Q: What does r2SCAN give for HfMnIr2 (space group #123)?
A: The K_0 is 220 GPa.

Q: What does HSE06 give for La4Pt3Te (space group #194)?
A: The calculated E_g is 0.00 eV.

Q: What does a fit to the RPA's screening (on r²SCAN's bands) give for Ca2GeO4 (space group Pnma)?
A: The inverse screening length is 1.38 Å⁻¹.

Task: estimate the r²SCAN+rVV10 result for the (101) surface of BaPtBi (space group Pnma).
Answer: work function φ 2.27 eV

Q: What does r2SCAN give for WPd4 (space group #166)?
A: The shear modulus is 30 GPa and the Young's modulus (Y) is 87 GPa.

Q: What does r2SCAN give for Pd2Cu5Al (space group #55)?
A: The mean formation energy of a set of vacancies is 1.17 eV.

Task: estimate the r²SCAN+rVV10 result for I3Br (space group #2).
Answer: magnetic moment per atom 0.00 μB per atom

Q: What does r²SCAN+rVV10 give for PaHfTc2 (space group Fm-3m)?
A: The E_form is -0.38 eV/atom.

Q: What does r2SCAN give for W2AlSi3 (space group P4mm)?
A: The E_form is -0.27 eV/atom.

Q: What does the study of adsorption in HSE06+D4 (starting from r²SCAN's structures) give for a (20-1)-oriented surface of CsCr5S8 (space group #12)?
A: The adsorption energy ΔE_H calculated with HSE06+D4 is 0.49 eV.

Q: What does r2SCAN give for a (103)-oriented surface of NaAu4Cd2 (space group #139)?
A: The surface energy is 0.81 J/m^2.

Q: What does r2SCAN give for Ga3SiCN3 (space group #6)?
A: The electron density-of-states effective mass is 0.26 m₀, the density of states effective mass of holes m_dh is 1.15 m₀, the minimum interband spacing to the next-higher band over near-edge electron states is 1.66 eV, the smallest principal value of the conduction-band effective mass tensor is 0.23 m₀, the electron effective mass in the heaviest direction is 0.28 m₀ and the energy separation between the CBM and the opposite-spin conduction band edge is 0.00 eV.

Q: What does r²SCAN+rVV10 give for perite PbBiO2Cl?
A: The cell volume per atom is 19.3 Å3/atom.
As measured, PbBiO2Cl (Cmcm) has a volume of 19.49 Å³/atom (diffraction).

Task: estimate the r²SCAN+rVV10 result for a (001)-oriented surface of α-Nb2C (space group #62).
Answer: surface energy 3.53 J/m^2

Q: What does r2SCAN give for a (10-10)-oriented surface of EuZn5 (space group #191) (remark: on the EuZn side of (10−10), N next to Eu, H to Eu and Zn)?
A: The ΔE‡_diss(NH3*, r²SCAN) is 0.86 eV, the kinetic barrier to dissociative adsorption of NH3 gas with the r2SCAN meta-GGA is 0.12 eV, the r2SCAN dissociative adsorption energy of NH3 (adjacent fragments) is -1.17 eV and the r2SCAN TS energy for NH3 dissociation relative to the gas-phase molecule and clean surface is 0.117 eV.

Task: estimate the r2SCAN result for Na3SmBr6 (space group #146).
Answer: K_0 19 GPa